First-principles data

| compound | space group | system | theory | result | experiment |
|---|---|---|---|---|---|
| Ti2Rh | I4/mmm | at 7.5 GPa | r2SCAN meta-GGA | lattice constant a 3.013 angstrom; lattice constant c 9.655 angstrom; density 7.529 g/cm3; average nearest-neighbor distance 2.644 angstrom; minimum first-shell distance around Ti 2.644 angstrom; largest Ti–ligand distance in the first coordination shell 3.261 angstrom | Ti2Rh (MoSi2 type, I4/mmm) at ambient pressure: a = 3.06, c = 9.81 Å (alloy with 30 at.% Rh); Ti2Rh (phase not stated) at ambient pressure: density = 6.76 g/cm³ |
| Pd3Ni2AgIn2 | R3m | - | r2SCAN meta-GGA | lattice constant a 4.421 angstrom; lattice constant c 21.68 angstrom; density 10.51 g/cm3; average nearest-neighbor distance 2.685 angstrom | - |
| orthorhombic Al2 O5 Ti1 | No. 58 | +2% equibiaxial strain in (010) | HSE06 hybrid DFT | lattice constant a 7.990 angstrom; b 8.071 angstrom; lattice constant c 5.928 angstrom; density 3.159 g/cm3; average nearest-neighbor distance 1.832 angstrom; minimum first-shell distance around Ti 1.773 angstrom | unstrained Al2 O5 Ti1 (α, orthorhombic): density = 3.68 g/cm³ |
| trigonal Ag2 P4 Sr3 Zn2 | No. 164 | - | r2SCAN meta-GGA | lattice constant a 4.290 angstrom; lattice constant c 15.39 angstrom; density 4.965 g/cm3; average nearest-neighbor distance 2.656 angstrom; minimum first-shell distance around Ag 2.477 angstrom; largest Ag–ligand distance in the first coordination shell 2.477 angstrom | - |
| rhombohedral Ca1 Cu4 P2 | No. 166 | - | r2SCAN meta-GGA | lattice constant a 3.998 angstrom; lattice constant c 22.39 angstrom; density 5.726 g/cm3; average nearest-neighbor distance 2.425 angstrom | - |
| tetragonal C4 Ho1 Ni4 | No. 137 | - | GGA-PBE | lattice constant a 4.862 angstrom; lattice constant c 7.256 angstrom | - |
| triclinic C$_{6}$H$_{14}$Fe$_{2}$N$_{4}$O$_{4}$S$_{2}$ | No. 2 | - | HSE06+D3 | lattice constant a 5.075 angstrom; b 7.746 angstrom; lattice constant c 9.300 angstrom; density 1.825 g/cm3; average nearest-neighbor distance 1.188 angstrom | a = 5.002, b = 7.956, c = 9.471 Å (single crystal, single-crystal X-ray diffraction, on the paper's own axes) |
| monoclinic Ag3 P11 | No. 8 | -1% equibiaxial strain in (100) | r2SCAN meta-GGA | lattice constant a 13.03 angstrom; b 7.499 angstrom; lattice constant c 6.559 angstrom; density 3.914 g/cm3; average nearest-neighbor distance 2.245 angstrom; minimum first-shell distance around P 2.172 angstrom | unstrained Ag3 P11 (monoclinic, Cm): density = 3.88 g/cm³ (X-ray density, X-ray diffraction) |
| triclinic Hf1 Se4 Sn1 | No. 2 | ordered P$\bar{1}$ structure with 67% unlike-atom pairs | r2SCAN+D3(BJ) | lattice constant a 3.824 angstrom; b 6.711 angstrom; lattice constant c 6.558 angstrom; density 6.425 g/cm3; average nearest-neighbor distance 2.656 angstrom | - |
| tetragonal As2 Ge1 Mg1 | No. 122 | external pressure of 0.5 GPa | HSE06 hybrid DFT | lattice constant a 5.941 angstrom; lattice constant c 11.07 angstrom; density 4.196 g/cm3; average nearest-neighbor distance 2.474 angstrom; minimum first-shell distance around As 2.430 angstrom; largest As–ligand distance in the first coordination shell 2.607 angstrom | - |
| InNbO4 | P2/c | -1.6% uniaxial strain along [100] | r2SCAN meta-GGA | lattice constant a 4.784 angstrom; b 5.845 angstrom; lattice constant c 5.187 angstrom; density 6.222 g/cm3; average nearest-neighbor distance 1.955 angstrom; minimum first-shell distance around In 2.117 angstrom | InNbO4 (P2/c): a = 4.836, b = 5.771, c = 5.144 Å (powder X-ray diffraction, on the paper's own axes) |
| tetragonal Ag3 In2 Sn2 | No. 107 | +1% equibiaxial strain in (001) | GGA-PBEsol | lattice constant a 3.395 angstrom; lattice constant c 26.14 angstrom; density 8.714 g/cm3; average nearest-neighbor distance 2.970 angstrom; minimum first-shell distance around Ag 2.820 angstrom; largest Ag–ligand distance in the first coordination shell 3.583 angstrom | - |
| orthorhombic Cl1 O1 Ti1 | No. 59 | -2.25% strain applied along the [010] axis | r2SCAN+D3(BJ) | lattice constant a 3.238 angstrom; b 3.899 angstrom; lattice constant c 7.535 angstrom; density 3.467 g/cm3; average nearest-neighbor distance 2.103 angstrom; minimum first-shell distance around Ti 1.954 angstrom | Cl1 O1 Ti1 (orthorhombic layered, Pmmn): a = 3.789 Å (293 K, powder x-ray diffraction, on the paper's own axes); unstrained Cl1 O1 Ti1 (orthorhombic, Pmmn): density = 3.14 g/cm³ |
| tetragonal In3 Ni1 Sc4 | No. 123 | spin-restricted | r2SCAN meta-GGA | lattice constant a 3.225 angstrom; lattice constant c 15.90 angstrom; density 5.854 g/cm3; average nearest-neighbor distance 2.976 angstrom | - |
| ZrPtS3Se | Pm | - | r2SCAN+rVV10 | lattice constant a 5.915 angstrom; b 3.645 angstrom; lattice constant c 6.009 angstrom; density 5.927 g/cm3; average nearest-neighbor distance 2.446 angstrom; β (conventional cell) 93.73 deg | - |
| tetragonal Ge2 Mn2 U1 | No. 139 | +2.4% equibiaxial strain in (001) | GGA-PBEsol | lattice constant a 3.950 angstrom; lattice constant c 10.37 angstrom; density 10.12 g/cm3; average nearest-neighbor distance 2.529 angstrom; minimum first-shell distance around Mn 2.398 angstrom; largest Mn–ligand distance in the first coordination shell 2.398 angstrom | unstrained Ge2 Mn2 U1 (I4/mmm): a = 3.989, c = 10.76 Å (diffraction) |